Computed values

* Mg2SSe (P3m1, trigonal): PBEsol volume per atom 24.3 Å³/atom
* AlGaW6 (Pm-3, cubic): MACE-MPA-0 (machine-learned potential) polycrystalline P-wave velocity 5.428 km s⁻¹, vt (polycrystal) 2.925 km s⁻¹, elastic Debye temperature θD 389.6 K
* STe7W4, 2D form: PBE mean distance to the closest neighbouring atom 2.698 Å, height difference Δz between the highest and lowest atoms 11.88 Å, lattice parameter a 3.455 Å, cell length b 6.205 Å, ⟨dNN⟩ (W site, 8-fold coordination) 2.771 Å
* C3Hf4N (R-3m, rhombohedral), -2.4% biaxial strain parallel to (11-20): PBEsol volume per atom 11.6 Å³/atom
* Ti4MoCAs4 (P3m1): PBEsol net magnetization 0.08 μB per atom
* Ge2HfTa (P4/mmm, tetragonal): rev-vdW-DF2 E_f -0.24 eV/atom
* Cu2SeTe (P-6m2, hexagonal): MACE-MPA-0 (machine-learned potential) (remark: without LO-TO splitting) highest optical phonon frequency at Γ 238 cm⁻¹
* CTi (Fm-3m, cubic), with the lattice vectors of VC: revPBE VRH Poisson's ratio 0.254, polycrystalline P-wave velocity 11.31 km s⁻¹, vt (polycrystal) 6.495 km s⁻¹, elastic Debye temperature θD 1028 K; vs expt.: unstrained CTi (Fm-3m): Poisson's ratio = 0.19, longitudinal speed of sound = 10.03 km/s (298 K), transverse speed of sound = 6.1 km/s (ceramic, 96% dense, pulse-echo ultrasonic), Debye temperature = 929 K (300 K)
* IrSn2 (Fm-3m, cubic), at p = 3 GPa: PW91 D(E) averaged from about 0.2 eV below to about 0.2 eV above EF 0.448 states/eV per atom, mean Fermi velocity ⟨vF⟩ 7.429 10⁵ m/s
* ZrMo2N3 (P6322): LDA elastic stiffness c33 796.4 GPa, elastic stiffness c44 231.8 GPa
* CuPb4S4Se4 (R3m, rhombohedral): PBE+D3(BJ) (remark: doubtful: it includes the strain energy of another functional's geometry) E_f -0.12 eV/atom
* CaClNSn (R3m, rhombohedral): PBEsol crystallographic density Dx 4.266 g cm⁻³, mean distance to the closest neighbouring atom 2.474 Å, lattice parameter a 3.499 Å, unit-cell parameter c 22.93 Å, ⟨dNN⟩ (Ca site, 6-fold coordination) 2.564 Å